DFT results

## (100) YRh2Si2 surface (space group I4/mmm), 4.0 Å slab
DFT-LDA results
remark: doubtful
mean density of states in a window of roughly ±0.2 eV centred on E_F: 0.729 states/eV per atom

## CrI3 (space group P3112), sheet, 1 layer
PBE+D3(BJ) results
calculated band-gap energy: 1.28 eV
measured: CrI3 (R-3): optical gap 1.5 eV (film, 1 layer, differential reflectance)